DFT results

[WC] Zn5S3SeTe (Imm2), biaxially strained by -1% in the (001) plane: volume per atom = 21 Å³/atom
[DFT (r2SCAN)] SnRuBa2O6 (P4/mmm) (remark: doubtful): degree of spin polarisation around E_F = -86.68 %, maximum spin magnetic moment on a single atom = 1.148 μB
[r2SCAN+D3(BJ)-ATM] In4PAs2Sb (Amm2): volume per atom = 29 Å³/atom
[DFT-PBE] CuAu-type In0.5Ga0.5P, biaxially strained by +2% in the (001) plane (remark: without LO-TO splitting): highest Γ-point phonon frequency = 314 cm-1 [experimental value: unstrained In0.5Ga0.5P (alloy, F-43m): highest zone-centre phonon = 372 cm⁻¹ (infrared transmission)]
[DFT (r2SCAN)] Nb2Cr2C3Si (P3m1), biaxially strained by +1% in the (0001) plane: total magnetic moment per atom = 0.5 Bohr magnetons per atom
[DFT (r2SCAN)] Hf8C5 (R-3m): lattice constant a = 6.543 Å, c lattice constant = 15.95 Å, mass density = 12.53 g/cm^3, mean nearest-neighbour distance = 2.267 Å, minimum distance from C to its nearest neighbors = 2.258 Å, distance from carbon to the furthest atom in its first coordination sphere = 2.313 Å
[DFT (LDA)] In3CuNi (P3m1): density of states N(E) averaged over approximately E_F ± 0.2 eV = 0.233 states/eV per atom
[PET-OMat-S (machine-learned potential)] RuZrSi2 (P4/mmm): modulus of rigidity (Hill average) = 33.08 GPa, Young's modulus (Voigt–Reuss–Hill average) = 93.22 GPa, elastic stiffness coefficient c11 = 196.5 GPa, elastic stiffness coefficient c12 = 180.4 GPa, elastic stiffness coefficient c13 = 134.3 GPa, elastic stiffness coefficient c33 = 249.6 GPa
[DFT (r2SCAN)] Mg5S4Te (I-4m2): calculated minimum direct band gap = 2.544 eV
[PBE+D3(BJ)] Mo2W2S3Se5 (P3m1), +1.5% (0001) biaxial strain, out-of-plane dimension fixed: harmonic mean of the directional hole effective masses = 0.936 m_0, strain-induced change in total energy = 6.281 meV atom⁻¹, mean in-plane normal stress in the tension-positive convention = 3.649 GPa
[DFT-PBEsol] WMoSe4, sheet, +0.5% biaxial strain in its plane (remark: doubtful): electron band mass = 0.45 m_0
[DFT-PBE] L12 Ir3Ta (Pm-3m): density of states N(E) averaged over approximately E_F ± 0.2 eV = 0.373 states/eV per atom, average v_F = 5.906 10⁵ m/s, modulus of rigidity (Hill average) = 207.9 GPa, Young's modulus (Voigt–Reuss–Hill average) = 514.6 GPa, elastic stiffness coefficient c11 = 533.5 GPa, elastic stiffness coefficient c12 = 223.5 GPa
[DFT-PBEsol] MgZn3O4 (Cm), Cm order with 46% unlike pairs: volume per atom = 12 Å³/atom
[LAK] Pb2ZrRuO6 (P4/mmm): density of states N(E) averaged over approximately E_F ± 0.2 eV = 0.221 states/eV per atom, degree of spin polarisation around E_F = -89.07 %
[MACE-MPA-0 (machine-learned potential)] ZnSiO3 (R32): bulk modulus = 205 GPa [experimental value: ZnSiO3 (high-pressure P21/c clinopyroxene): bulk modulus = 68 GPa (K0 of high-pressure phase)]
[PET-OMAD-S (machine-learned potential)] Pb10S9Se (C2/m), +3% uniaxial strain along [001]: strain-induced change in total energy = 3.087 meV atom⁻¹, σ (uniaxial, tension positive) = 1.292 GPa
[PET-OMat-S+D3(BJ) (machine-learned potential)] AlIn3P2N2 (Amm2): formation enthalpy = -0.2 eV/atom
[DFT-PBEsol] V2Cr3N5 (R-3m), pressurized to 15 GPa: lattice constant a = 2.892 Å, c lattice constant = 33.55 Å, mass density = 6.725 g/cm^3, mean nearest-neighbour distance = 1.991 Å, average Cr-site bond length (6 nearest neighbors) = 2.003 Å
[DFT-PBEsol] Al3Sn (P63/mmc): density of states N(E) averaged over approximately E_F ± 0.2 eV = 0.512 states/eV per atom
[PBE+D3] ordered Mg0.5Zn0.5O (P3m1): calculated minimum direct band gap = 1.870 eV [experimental value: Mg0.5Zn0.5O (alloy, P63mc): band gap = 4.5 eV (film)]
[DFT-PBE] GaInCd2O5 (P63/mmc), biaxially strained by -0.8% in the (10-10) plane (remark: doubtful: the gap is so narrow that the bands may be inverted): electron band mass = 0.10 m_0
[PBE+D3(BJ)] MoWSe3Te (P3m1), uniaxially strained by -1.5% along [1-100]: lowest zone-center optical phonon frequency (negative if imaginary) = 29.39 cm-1
[DFT-PBEsol] SnSiSe4 (C2): mass density = 4.191 g/cm^3, mean nearest-neighbour distance = 2.354 Å, lattice constant a = 5.782 Å, b lattice parameter = 11.75 Å, c lattice constant = 10.84 Å, β angle of the conventional unit cell = 95.32 degrees
[DFT-PBE] GaS, two-dimensional (2D) nanosheet, biaxially strained in plane by +3%: mean nearest-neighbour distance = 2.391 Å, vertical distance between the top and bottom atoms = 4.548 Å, minimum distance from S to its nearest neighbors = 2.391 Å, distance from sulfur to the furthest atom in its first coordination sphere = 2.391 Å